DFT results

* InGa3As4 (Cm): MACE-MPA-0 (machine-learned potential) bulk modulus 56 GPa
* Ge2SSe (R-3m): PBEsol bulk modulus 69 GPa
* Cd2ZnSeTe2 (P3m1): r2SCAN bulk modulus 47 GPa
* Ca3BaS (Pm-3m): PBE bulk modulus 23 GPa
* cubic perovskite BaNbO3: PBEsol bulk modulus 186 GPa
* wurtzite cadmium telluride (P6_3mc), initial structure: wurtzite: PBEsol bulk modulus 41 GPa [experiment: CdTe (cubic, F-43m): bulk modulus = 42.4 GPa (298 K)]
* BaSnO2S (P4/mmm): CHGNet 0.3.0 (machine-learned potential) bulk modulus 104 GPa
* MgCd2Te3 (P63mc): PBE bulk modulus 35 GPa
* Fe3Co5 (Pmm2): EAM (force field) bulk modulus 155 GPa
* La3Al (Pm-3m), same cell size and shape as La3Sn: PBEsol bulk modulus 38 GPa
* Al3InSb2As2 (Pmm2): PBE+D3 bulk modulus 56 GPa
* MoRh (P4/mmm): PBEsol bulk modulus 298 GPa
* B5AlN3Sb3 (Pm): PET-OMAD-S (machine-learned potential) bulk modulus 76 GPa
* LaInGa (P-6m2): SevenNet-0 (machine-learned potential) bulk modulus 48 GPa
* BiIn2GaO6 (R3): PET-MAD-S 1.6 (machine-learned potential) bulk modulus 151 GPa
* wurtzite silicon carbide: PBEsol bulk modulus 223 GPa [experiment: SiC (zinc blende (3C, beta), F-43m): bulk modulus = 225 GPa (quoted earlier experiment)]